How well do first-principles methods describe YMnSi (P4/nmm)?

### Lattice constant c
| source | value | notes |
|---|---|---|
| measured | 7.15 Å | powder |
| r2SCAN meta-GGA | 7.292 Å | calculated |
| r²SCAN+D3(BJ) | 7.233 Å | calculated |
| DFT (PBEsol) | 7.067 Å | calculated |

### Lattice constant a
| source | value | notes |
|---|---|---|
| measured | 3.978 Å | powder X-ray diffraction |
| measured | 3.97 Å | powder |
| r²SCAN+D3(BJ) | 3.888 Å | calculated |
| DFT (PBEsol) | 3.878 Å | calculated |
| r2SCAN meta-GGA | 3.904 Å | calculated |